First-principles data

Task: estimate the HLE16 result for a (001)-oriented surface of barium molybdate (P2_1/m) (t_film = 7.5 Å).
Answer: conduction band minimum below the vacuum level 3.1 eV

Task: estimate the r2SCAN+D3(BJ) result for a Te substitutional on Se (TeSe) (site 3 of 3) in TiMo3S5Se3 (P3m1) (substitution level 1/9).
Answer: substitutional energy 0.8 eV

Task: estimate the DFT-HSE06 result for N substituting for O in NaO (P63/mmc) (1 in 16).
Answer: net spin magnetic moment per cell 1 μB and maximum site-projected spin moment 0.488 μB

Task: estimate the r2SCAN+rVV10 result for a Rh substitutional on Ag (RhAg) in silver tricyanomethanide (Ima2) (16.7% Rh substitution) (remark: doubtful: a label or description may not fit the structure that was computed).
Answer: mean dopant-site bond length (CN = 3) 2.143 Å

Q: What does DFT-r2SCAN give for a (010)-oriented surface of GaAlSSe2 (Cc) (t_film = 11.5 Å)?
A: The conduction band minimum below the vacuum level is 3.7 eV.

Task: estimate the r2SCAN-L result for WVS2Se2 (P1).
Answer: N(E) within ~0.4 eV of EF 0.529 states/eV per atom

Q: What does WC give for W substituting for Sn in rock-salt SnTe (Fm-3m) (1 in 16) (remark: doubtful: the moment doesn't fit the electron count, so bands are partly filled on this k-mesh)?
A: The net spin magnetic moment per cell is 3.037 μB and the maximum site-projected spin moment is 2.769 μB.

Task: estimate the DFT-PBEsol result for a Na substitutional on Sn (NaSn) in lanthanum stannate pyrochlore (substitution level 1/8).
Answer: substitutional energy 7.0 eV

Q: What does TM give for a neutral Zr-site vacancy (VZr) (site 2 of 3) in Zr3S4Te2 (P3m1) (supercell of 36 atoms) (remark: doubtful: the cell, or its vacuum, may be too small for this result)?
A: The N(E) within ~0.4 eV of EF is 0.246 states/eV per atom.

Task: estimate the DFT-r2SCAN result for a (10-10)-oriented surface of In3P2As (P6_3mc) (t_film = 7.3 Å).
Answer: mean nearest-neighbour distance 2.528 Å, extent of the slab's atomic coordinates along the surface normal 5.564 Å and min. internuclear distance 2.457 Å

Task: estimate the r2SCAN+SOC result for Mg2Sc2Ag3 (R-3m).
Answer: formation enthalpy -0.2 eV per atom

Task: estimate the PBEsol+D3 result for the (010) surface of NaGaO2 (Pna21) (3.6 Å film).
Answer: calculated bandgap 2.4 eV

Experimentally, undoped AgBr0.75I0.25 (alloy, Fm-3m) has a band gap of 2.45 eV (4.2 K, analysis of the indirect optical absorption edge).
Q: What does r2SCAN+D3(BJ) give for a neutral I-site vacancy (VI) in Ag4Br3I (I-42m) (supercell of 32 atoms) (remark: doubtful: the cell, or its vacuum, may be too small for this result)?
A: The calculated largest eigenvalue gap in the neighborhood of the Fermi level is 0.951 eV.

Q: What does DFT-HSE06 give for a (110)-oriented surface of MgPtCuIn (F-43m) (t_film = 4.5 Å) (remark: doubtful: it includes the strain energy of another functional's geometry)?
A: The surface energy is 1.0 J m⁻².

Task: estimate the MS0 result for ScInGa2Al3N7 (Cm) (remark: doubtful: it includes the strain energy of another functional's geometry).
Answer: formation enthalpy -1.0 eV per atom

Q: What does rev-vdW-DF2 give for a (100)-oriented surface of MoPd3 (I4/mmm) (t_film = 3.8 Å) (remark: doubtful: it includes the strain energy of another functional's geometry)?
A: The surface energy is 2.2 J m⁻².

Task: estimate the DFT-HSE06 result for a Br substitutional on S (BrS) (site 1 of 3) in LiBa2AlS4 (P2_1/m) (substitution level 1/16).
Answer: calculated largest eigenvalue gap in the neighborhood of the Fermi level 3.199 eV and calculated HOMO-LUMO energy gap ΔEHL 0.000 eV

Task: estimate the DFT-HSE06 result for BeCd3Te4 (P-43m).
Answer: formation enthalpy -0.5 eV per atom

Task: estimate the DFT-r2SCAN result for a (100)-oriented surface of Zr2VN2 (C2/m) (t_film = 9.0 Å).
Answer: surface energy 2.6 J m⁻²

Task: estimate the DFT-HSE06 result for a La substitutional on Y (LaY) (next to 3 As and 3 Te) in Y3AsTe2 (P-3m1) (substitution level 1/12) (remark: doubtful: it includes the strain energy of another functional's geometry).
Answer: substitutional energy -0.3 eV

Q: What does DFT-PBEsol give for a (11-20)-oriented surface of CaY2Te3 (P-3m1) (t_film = 8.7 Å)?
A: The N(E) within ~0.2 eV of EF is 0.586 states/eV per atom.

Q: What does DFT-PBEsol give for Ga substituting for Al in Ti3Al (Pm-3n) (1 in 8)?
A: The N(E) within ~0.4 eV of EF is 1.387 states/eV per atom.

Q: What does DFT-PBEsol give for MgCu2In (Fm-3m)?
A: The minimum optical phonon frequency ω_min at the Γ point (imaginary modes negative) is 104.3 cm^-1.

Q: What does HSE06+D3(BJ) give for an isolated sheet of Pt5Se9Te (Cm) (2L) (remark: doubtful)?
A: The ionization potential (IP) is 5.4 eV.